First-principles data

We ran GGA-PBEsol on MoO3 in P-421m and found that its V/N is 14 Å3/atom. In the lab, MoO3 (Pnma) shows a volume of 12.68 Å³/atom (diffraction).